When ordered In0.4Al0.6Sb in I-4m2 (at a pressure of 1 GPa) is calculated with CAM-B3LYP, the computed band gap Eg is 3.8 eV.
In experiments on unstrained PbO2 (β, P42/mnm), the optical gap is 1.7 eV. When PbO2 in C2/m (+3% [010] uniaxial strain, lateral dimensions fixed) is calculated with HSE06 hybrid DFT (remark: doubtful), the computed band gap Eg is 0.6 eV.
When AlZn2Au in I-4m2 is calculated with r2SCAN meta-GGA, the computed band gap Eg is 0.0 eV.
When BaNaRb2F6 in Fm-3m is calculated with HSE06 hybrid DFT, the computed band gap Eg is 0.0 eV.
We ran HISS on HgNa2SiS4 in I-42m and found that its computed band gap Eg is 2.9 eV.
We ran HSE06 hybrid DFT on K4H2ClBr in P2/m (at a pressure of 6 GPa) and found that its computed band gap Eg is 5.4 eV.
We ran HSE06 hybrid DFT on PbRhTiLi in F-43m and found that its computed band gap Eg is 1.4 eV.
When GaYO3 in R3c is calculated with BLYP, the computed band gap Eg is 3.8 eV.
When CGe in Pmm2 is calculated with r2SCAN meta-GGA, the computed band gap Eg is 0.0 eV.
In experiments on unstrained SnS2 (4-layer polytype, P63mc), the band gap is 2.22 eV (optical absorption). When 4H-SnS2 ((0001) plane strained biaxially by +2%) is calculated with rev-vdW-DF2, the computed band gap Eg is 0.8 eV.
When TlCaSbBr2Cl4 in C2 (+3% [001] uniaxial strain, lateral dimensions fixed) is calculated with DD-r2SCANH, the computed band gap Eg is 4.8 eV.
When L10 PtV is calculated with LAK, the computed band gap Eg is 0.0 eV.